Calculated properties

At the r2SCAN level, Co2CdSi in Cmmm shows a calculated bandgap energy of 0.00 eV.
According to HSE06, NiAs-type ZrTe has a calculated bandgap energy of 0.00 eV.
At the BLYP level, a (100) slab of ScRhAu₂ in I-4m2 (4.0 Å thick film) shows a calculated bandgap energy of 0.00 eV.
At the r2SCAN level, CaYTeSe in R3m shows a calculated bandgap energy of 0.00 eV.
At the N12-SX level, a (10-10)-oriented slab of PbSnS₂ (~8 Å thick ({211} of the parent cubic lattice), outermost Pb replaced by Hg) shows a calculated bandgap energy of 0.66 eV.
Experimentally, bulk CsAgTeS3 (β-KAgTeS3 type) has a band gap of 2.4 eV. At the HISS+SOC level, a (001) slab of CsAgTeS₃ in P2₁/c (8.2 Å thick film) shows a calculated bandgap energy of 3.40 eV.
At the r²SCAN+SOC level, ZrAgZn₂ in Fm-3m shows a calculated bandgap energy of 0.00 eV.
At the HSE06 level, the (110) surface of MgTiTa in P4/nmm (9.2 Å film) shows a calculated bandgap energy of 0.00 eV.
At the HSEsol level, a (100) slab of Cs₂GeI₄ in I4/mmm (8.7 Å thick film) shows a calculated bandgap energy of 1.49 eV.
At the LDA level, a 2D sheet of VMoNbS₆ in Cm (thickness of 2 layers) shows a calculated bandgap energy of 0.00 eV.
At the HSE12s level, a (100) slab of Zn₅S₂Te₃ in I-4m2 (6.2 Å thick film) (remark: doubtful: the cells may differ in a second way, such as a distortion that only some of them made, so their differences needn't come from the stated change) shows a calculated bandgap energy of 2.31 eV.
At the r2SCAN level, a (11-20) slab of Nb₂CSi in P6₃/mmc (8.0 Å thick film) shows a calculated bandgap energy of 0.00 eV.
According to SCAN+rVV10, In₂CAt₂ in P-3m1 has a calculated bandgap energy of 0.00 eV.
According to HSE06, NaMgCuF₆ in P312 has a calculated bandgap energy of 4.19 eV.
At the r2SCAN level, a (100) film of SrScHfPt2 (about 9 Å thick, with Au for the outermost Pt) shows a calculated bandgap energy of 0.00 eV.
As measured, bulk Ba2CdTeO6 (I4/m) has a band gap of 3.3 eV (powder, diffuse reflectance). At the HISS+SOC level, a (110) slab of double perovskite Ba₂CdTeO₆ (8.8 Å thick film) shows a calculated bandgap energy of 3.29 eV.